When cesium bismuth telluride (space group C2/m) is calculated with HSE06+D3, the formation energy is -0.41 eV/atom.

In the lab, NaNO2 (Imm2) shows an optical gap of 3.14 eV (293 K). We ran PBE0 on ferroelectric sodium nitrite and found that its calculated band gap is 5.31 eV.

We ran RPBE on mullite-type PbAlO(BO₃) and found that its calculated minimum direct band gap is 3.51 eV.

When Cs₂W₃O₉(TeO₃) (space group P6₃) is calculated with DFT (PBEsol), the incompressibility is 55 GPa.

We ran DFT (PBEsol) on CuAl2-type dimanganese boride (remark: in its own antiferromagnetic order) and found that its net magnetic moment μ is 0.00 μB per atom.

In the lab, BaMnF4 (Cmc21) shows a = 4.237, b = 15.17, c = 6.021 Å (296 K, diffraction, on the paper's own axes). When BaMnF4 (space group Cmc21) is calculated with r2SCAN+rVV10, the lattice parameter a is 4.250 angstrom, the cell length b is 14.881 angstrom and the c lattice constant is 5.883 angstrom.

When HgIn2S4 (space group Fd-3m) is calculated with PBE0, the formation energy is -0.60 eV/atom.

When pyrochlore La2Hf2O7 (space group Fd-3m) is calculated with r2SCAN+rVV10, corrected for spin-orbit coupling, the formation energy is -3.90 eV/atom.

Measurements on VAu2 (Cmcm) find a volume of 15.93 Å³/atom (diffraction). We ran r2SCAN meta-GGA on VAu₂ (space group Cmcm) and found that its atomic volume is 16.7 Å³/atom.

Measurements on CsBr (Pm-3m) find a refractive index of 1.66 (typical value). When B2 cesium bromide (r2SCAN+rVV10 optimized structure) is calculated with r2SCAN+rVV10 with independent particles and HSE06's gap, at 589 nm, the refractive index is 1.78 and the refractive index anisotropy (Δn) is 0.000.

As measured, ZnGa2Se4 (I-4) has a band gap of 2.47 eV (powder, 295 K, diffuse reflectance). When defect chalcopyrite zinc gallium selenide (space group I4̄) (single point on the r2SCAN geometry) is calculated with HSE06 hybrid DFT, the calculated band gap is 2.52 eV.

Experiment gives Mo3Si (Pm-3n) a C44 of 130 GPa (single crystal, nanoindentation). We ran rVV10 on Cr3Si-type trimolybdenum silicide and found that its stiffness matrix element C33 is 457 GPa, its stiffness matrix element C44 is 109 GPa and its stiffness matrix element C66 is 109 GPa.

We ran r2SCAN+D3 on NaBa₄Sb₃O₁₂ (space group Im3̄m) (remark: of the electrons alone, at long wavelengths) and found that its refractive index is 1.99 and its refractive index anisotropy (Δn) is 0.000.

When CaCu5-type LaNi5 (space group P6/mmm) is calculated with B3LYP, the μ_spin(Ni) is 0.64 μB.

As measured, Ba4Ge3S9Cl2 (P63) has a band gap of 2.91 eV (hexagonal). We ran HSE06 hybrid DFT on Ba₄Ge₃S₉Cl₂ (space group P6₃) and found that its calculated band gap is 3.84 eV.

Measurements on LuN (Fm-3m) find a volume of 13.53 Å³/atom (diffraction). We ran DFT (PBE) on LuN (space group Fm-3m) and found that its atomic volume is 13.5 Å³/atom.

Measurements on PbCl2 (Pnma) find a band gap of 4.88 eV (orthorhombic, 298 K). When cotunnite (PbCl2) (space group Pnma) (on the r2SCAN+rVV10 structure) is calculated with G0W0 from r2SCAN, the calculated minimum direct band gap is 5.78 eV.

When iron oxychloride (space group Pmmn) is calculated with r2SCAN0, the stiffness matrix element C33 is 14.7 GPa, the stiffness matrix element C44 is 5.4 GPa and the stiffness matrix element C66 is 63.6 GPa.

We ran HSEsol on HoIr (space group Pm3̄m) (remark: in its own antiferromagnetic order; 4f moments left out) and found that its net magnetic moment μ is 0.00 μB per atom.

Experiment gives GeSe (Pnma) a band gap of 1.13 eV (single crystal, room-temperature absorption). We ran QSGW with the vertex on α-germanium selenide (r2SCAN+rVV10 optimized structure) and found that its calculated band gap is 1.64 eV.

When bismuth manganite (space group C2/c) is calculated with revPBE, the atomic volume is 12.9 Å³/atom.

When scheelite lithium gadolinium fluoride is calculated with B3LYP, the stiffness matrix element C33 is 151 GPa, the stiffness matrix element C44 is 38.3 GPa and the stiffness matrix element C66 is 28.5 GPa.

Experimentally, Nd2Te3 (Pnma) has a = 12.186, b = 4.387, c = 11.869 Å (153 K, diffraction, on the paper's own axes). We ran DFT (PBEsol) on neodymium(III) telluride (space group Pnma) and found that its lattice parameter a is 12.198 angstrom, its cell length b is 4.367 angstrom and its c lattice constant is 11.752 angstrom.

We ran PBE0 on cesium hexafluorohafnate (space group P3̄m1) and found that its calculated minimum direct band gap is 10.15 eV.